Calculated properties

| Formula | Space group | Case | expt. | Theory | Remark | Result |
|---|---|---|---|---|---|---|
| MgSiO3 post-perovskite | Cmcm | - | MgSiO3 (enstatite, Pbca): band gap 8.8 eV (300 K, normal-incidence specular reflectance) | r2SCAN | - | calculated direct gap Eg,dir 6.023 eV |
| CaC2-II | C2/c | on the lattice of EuC2 | - | HSE12s | - | calculated direct gap Eg,dir 4.393 eV |
| K2PdHg2Cl8 | C2/m | - | - | r2SCAN | - | ΔEf -1.23 eV per atom |
| ZrGeSi4N8 | I-4 | - | - | PBEsol | doubtful | hole conductivity effective mass (directional harmonic mean) 2.083 m₀ |
| CrCo3 | Pm-3m | - | - | PBEsol | - | bulk modulus B0 294 GPa |
| hexagonal CsNbCl3 | P63/mmc | at the lattice parameters of CsVCl3 | - | HLE17 | doubtful: a missing or small moment may come from starting with too little spin, or none | D(E) averaged from about 0.2 eV below to about 0.2 eV above EF 1.597 states/eV per atom |
| rhombohedral Hf7Ni6 | R-3m | at the lattice parameters of Ti7Ni6 | - | optPBE-vdW | - | D(E) averaged from about 0.4 eV below to about 0.4 eV above EF 0.851 states/eV per atom |
| orthorhombic MnFe2CoNi | Fmm2 | under uniaxial strain of +1% in the [010] direction | - | PBEsol | - | D(E) averaged from about 0.2 eV below to about 0.2 eV above EF 1.232 states/eV per atom; DOS spin polarization near EF -1.02 %; highest spin magnetic moment among all atomic sites 2.285 μB; E(ε) − E(0) 0.512 meV per atom; axial stress under uniaxial loading (tensile positive) 1.425 GPa |
| tetragonal LaO2 | I41/amd | - | - | r2SCAN | - | calculated density 4.581 g/cm³; mean nearest-neighbor separation 2.337 Å; lattice parameter a 4.405 Å; unit-cell parameter c 12.77 Å; d_min(La–any atom) 2.337 Å |
| tetragonal Au2InBi | P4/mmm | - | - | HSE06 | - | lowest zone-centre optic mode frequency (negative when imaginary) 21.89 cm⁻¹ |
| rhombohedral Rb5CuBiP | R3m | - | - | r2SCAN | - | atomic volume 37.4 Å³ per atom |
| orthorhombic Ti2N2S | Cmc21 | under uniaxial strain of -1% in the [001] direction | - | r2SCAN | - | calculated band gap 1.57 eV |
| PdPtNi2Si4 | P1 | P1 order with 33% unlike pairs | - | PBEsol | - | calculated band gap 0.00 eV |
| tetragonal Pb2CuInO3S | P4/nmm | - | - | M06-SX | - | calculated band gap 1.34 eV |
| PdAu6Ga | I4/mmm | - | - | r²SCAN+D3(BJ)-ATM | - | ΔEf -0.12 eV per atom |
| monoclinic C7H5IO2 | P21 | - | volume 11.98 Å³/atom (153 K, diffraction) | rVV10 | - | atomic volume 11.7 Å³ per atom |
| FePt2Ni | P4/mmm | +1% uniaxial strain along [100], other dimensions held | - | PBEsol | - | D(E) averaged from about 0.2 eV below to about 0.2 eV above EF 0.918 states/eV per atom; DOS spin polarization near EF -55.26 %; highest spin magnetic moment among all atomic sites 3.127 μB; E(ε) − E(0) 1.330 meV per atom; axial stress under uniaxial loading (tensile positive) 3.411 GPa |
| triclinic C14H14N4O4 | P-1 | - | - | r²SCAN+D3(BJ) | doubtful | electron band mass 3.63 m₀ |
| monoclinic Bi2Te3 | P21/m | - | Bi2Te3 (R-3m): hole mass 0.21 m_e (300 K) | PBEsol | - | hole conductivity effective mass (directional harmonic mean) 0.326 m₀; median optical transition energy E_med 2.004 eV |
| B2 TiRu | Pm-3m | - | volume 14.47 Å³/atom (diffraction) | PBEsol | - | atomic volume 14.1 Å³ per atom |
| Sr3NiN2O | P4/mmm | on the lattice of Ba3NiN2O | - | LDA | - | magnetization M 0.25 μB per atom |
| tetragonal Co2NiSn | P4/mmm | at the lattice parameters of Co2NiGa | - | HSE06 | - | magnetization M 0.85 μB per atom |
| monoclinic Fe2Pd4SeS3 | Cm | - | - | LDA | - | D(E) averaged from about 0.2 eV below to about 0.2 eV above EF 0.524 states/eV per atom |
| Mo2AuSe4 | Fd-3m | on the lattice of Cr2AuSe4 | - | PET-OMat-S (machine-learned potential) | - | bulk modulus B0 77 GPa |